Crystal; Space group; Theory; Result; expt.
TiWAl2Co2; Imm2; MACE-MPA-0 (machine-learned potential); volume 13.3 Å³ per atom; -
quartz (SiO2); P3221; PBE+D3; calculated smallest direct gap 6.028 eV; SiO2 (P42/mnm): optical gap 8.75 eV (single crystal, 290 K, optical absorption threshold)